Calculated properties

- elpasolite Cs2KCrF6: MACE-MPA-0 (machine-learned potential) shear modulus (Hill average) 12.67 GPa, Young's modulus (Hill average) 32.68 GPa, elastic constant C11 48.19 GPa, elastic constant C12 14.66 GPa, elastic constant C44 10.50 GPa, Poisson's ratio (Hill average) 0.289
- Fr3YLu2S6 in C2/m, No. 12, at 4 GPa: DD-r²SCANH theoretical band gap 3.45 eV
- Ti3Se4 in C2/m, at 6 GPa: HSE theoretical band gap 0.00 eV [measured: Ti3Se4 (C2/m) at ambient pressure: band gap = 0 eV (metallic, no gap)]
- Cs2LiAlH6 in Fm-3m, No. 225: HSE formation energy -0.24 eV/atom